Calculated properties

formula & space group & case & functional & remark & result & measured \\
\hline
D019 WCo$_3$ & - & biaxially strained by +1.5% in the (10$\bar{1}$0) plane & HSE06 & doubtful & strain energy E$_s$ 3.865 meV/atom; mean in-plane stress (negative in compression) -0.484 GPa & - \\
Pt$_6$AuMn & Fm$\bar{3}$m & - & PET-OMat-S (machine-learned potential) & not the ground state; without LO-TO splitting & highest optical phonon frequency at Γ 184 cm-1 & - \\
LaSe2 & Immm & +1.5% biaxial strain in the (010) plane & HSE06 & - & calculated E$_g$ (direct) 2.047 eV; strain energy E$_s$ 3.348 meV/atom; mean in-plane stress (negative in compression) 1.181 GPa & - \\
Rh3Ag2Sb & P-3m1 & +2.4% biaxial strain in the (0001) plane & rMS-RPBEl & - & density of states within about 0.2 eV of the Fermi energy 0.947 states/eV per atom & - \\
MoPt & P4/mmm & - & r2SCAN+rVV10 & - & calculated band gap 0.00 eV & - \\
ordered FrBr$_{0.75}$I$_{0.25}$ & Cmmm & - & HSE06 & doubtful & directional harmonic mean hole mass ⟨1/m$_h$*⟩⁻¹ 2.075 m₀ & - \\
BaS3 & P-421m & +1% biaxial strain in the (001) plane & revPBE0 & - & calculated E$_g$ (direct) 3.291 eV & BaS3 (P-421m): optical gap 2.6 eV (give or take 0.1, at room temperature, from a Tauc plot of transmittance, on a polycrystalline film) \\
Ru$_5$Al$_3$ & P$\bar{6}$m2 & - & PBEsol+SOC & - & density of states within about 0.2 eV of the Fermi energy 0.701 states/eV per atom & - \\